DFT results

compound	symmetry	case	functional	remark	result	measured
SnTeS4	-	neutral Te vacancy in a sheet, 36-atom cell	DFT (LDA)	-	computed largest eigenvalue gap in the neighborhood of the Fermi level 0.587 eV; computed ε(lowest unoccupied) − ε(highest occupied) 0.033 eV	-
Ni2SiO4	Fd-3m	-	hybrid DFT (HSE06)	-	computed largest eigenvalue gap in the neighborhood of the Fermi level 4.652 eV; computed ε(lowest unoccupied) − ε(highest occupied) 4.652 eV; maximum local spin moment 1.742 Bohr magnetons	Ni2SiO4 (Pnma): ordered moment = 2.08 μB (for Ni, the larger of two sites' moments, at 2 K, by neutron diffraction, on a powder)
calcium titanate-type MgAl₂O₄	-	Cd_Mg center, site fraction 1/6	hybrid DFT (HSE06)	-	computed largest eigenvalue gap in the neighborhood of the Fermi level 6.298 eV; computed ε(lowest unoccupied) − ε(highest occupied) 6.298 eV	-
SrGeF₆	R3̄	-	DFT (r2SCAN)	-	computed largest eigenvalue gap in the neighborhood of the Fermi level 7.300 eV; computed ε(lowest unoccupied) − ε(highest occupied) 7.300 eV	-
Na₂MnGeO₄	Pc	Sb_Mn center, site fraction 1/4	DFT (LDA)	-	computed largest eigenvalue gap in the neighborhood of the Fermi level 1.086 eV; computed ε(lowest unoccupied) − ε(highest occupied) 0.029 eV	-
double perovskite Sr₂AlTaO₆	-	Ag_Al center, site fraction 1/4	hybrid DFT (HSE06)	-	computed largest eigenvalue gap in the neighborhood of the Fermi level 3.006 eV; computed ε(lowest unoccupied) − ε(highest occupied) 0.000 eV	-
ordered ZnS₀.₄Se₀.₆	Cm	-	DD-RSH-CAM	-	computed largest eigenvalue gap in the neighborhood of the Fermi level 3.249 eV; computed ε(lowest unoccupied) − ε(highest occupied) 3.249 eV	ZnS0.4Se0.6 (alloy, F-43m): band gap = 2.83 eV (film, optical transmittance)
Al₆As₅Sb	R3	neutral Sbᵢ center, supercell size: 48 atoms	MVS	-	computed largest eigenvalue gap in the neighborhood of the Fermi level 0.884 eV; computed ε(lowest unoccupied) − ε(highest occupied) 0.588 eV	-
CsH₆AsC₂Se₂	C2/c	Ge_As center, site fraction 1/4	GW (G0W0 from r2SCAN)	doubtful	computed largest eigenvalue gap in the neighborhood of the Fermi level 2.825 eV	-
Cd3AsCl2Br	Pm	neutral Cl vacancy (2-fold site), 28-atom cell	r2SCAN+D4	-	computed largest eigenvalue gap in the neighborhood of the Fermi level 0.846 eV; computed ε(lowest unoccupied) − ε(highest occupied) 0.417 eV	-
CdP2	Pna21	-	TM	-	computed largest eigenvalue gap in the neighborhood of the Fermi level 1.406 eV; computed ε(lowest unoccupied) − ε(highest occupied) 1.406 eV	CdP2 (phase not stated): band gap = 2.02 eV
Pb₃O₄	Pbam	Ni_Pb center (site 1 of 2), site fraction 1/12	DFT (r2SCAN)	-	computed largest eigenvalue gap in the neighborhood of the Fermi level 0.799 eV; computed ε(lowest unoccupied) − ε(highest occupied) 0.799 eV	undoped Pb3O4 (P42/mbc): band gap = 2.1 eV (diffuse reflectance spectroscopy)
Ba₂SrSb₂	P3̄m1	Bi_Sb center, site fraction 1/12	hybrid DFT (HSE06)	-	computed largest eigenvalue gap in the neighborhood of the Fermi level 0.782 eV; computed ε(lowest unoccupied) − ε(highest occupied) 0.782 eV	-
Ga₂Al₅As₇	Imm2	neutral Oᵢ center, supercell size: 28 atoms	GW (G0W0 from PBEsol)	-	computed largest eigenvalue gap in the neighborhood of the Fermi level 1.837 eV; computed ε(lowest unoccupied) − ε(highest occupied) 1.837 eV	-
defect chalcopyrite MnGa₂Se₄	-	Cr_Mn center, site fraction 1/5	DFT (r2SCAN)	-	computed largest eigenvalue gap in the neighborhood of the Fermi level 0.599 eV; computed ε(lowest unoccupied) − ε(highest occupied) 0.599 eV	MnGa2Se4 (I-4): optical gap = 2.5 eV (at 298 K, from a Tauc plot of absorption, on a single crystal)
KBS₂	R3̄c	-	DFT (LDA)	-	computed largest eigenvalue gap in the neighborhood of the Fermi level 2.645 eV; computed ε(lowest unoccupied) − ε(highest occupied) 2.645 eV	-
MgB₇	C2/m	-	DFT (LDA)	-	computed largest eigenvalue gap in the neighborhood of the Fermi level 1.441 eV; computed ε(lowest unoccupied) − ε(highest occupied) 1.441 eV	MgB7 (Imma): band gap = 1.9 eV (single crystal, UV-vis spectroscopy)
SiP	-	Ge substituting for Si in a sheet, 1 in 32	hybrid DFT (HSE06)	-	computed largest eigenvalue gap in the neighborhood of the Fermi level 2.105 eV; computed ε(lowest unoccupied) − ε(highest occupied) 2.105 eV	-
AsOF	Cc	-	hybrid DFT (HSE06)	-	computed largest eigenvalue gap in the neighborhood of the Fermi level 5.522 eV; computed ε(lowest unoccupied) − ε(highest occupied) 5.522 eV	-
Ga₃Al₃P₄As₂	P4̄m2	In_Ga center (next to 4 As), site fraction 1/12	HSE03	-	computed largest eigenvalue gap in the neighborhood of the Fermi level 1.880 eV; computed ε(lowest unoccupied) − ε(highest occupied) 1.880 eV	-
Na2MnSnBr6	R3	neutral Na-on-Sn antisite, 40-atom cell	MS1	-	computed largest eigenvalue gap in the neighborhood of the Fermi level 2.142 eV; computed ε(lowest unoccupied) − ε(highest occupied) 0.000 eV	-
Ga₃N₂P	R3	In_Ga center (next to 3 N and 1 P), site fraction 1/24	evGW@r2SCAN	-	computed largest eigenvalue gap in the neighborhood of the Fermi level 1.051 eV; computed ε(lowest unoccupied) − ε(highest occupied) 1.051 eV	-
delafossite CuAlO₂	R3̄m	Sn_Al center, site fraction 1/13	DFT (r2SCAN)	-	computed largest eigenvalue gap in the neighborhood of the Fermi level 1.808 eV; computed ε(lowest unoccupied) − ε(highest occupied) 0.000 eV	-
wurtzite-derived BeSiN₂	-	Sn_Si center, site fraction 1/8	hybrid DFT (HSE06)	doubtful: the cell isn't fully relaxed	computed largest eigenvalue gap in the neighborhood of the Fermi level 6.232 eV; computed ε(lowest unoccupied) − ε(highest occupied) 6.232 eV	-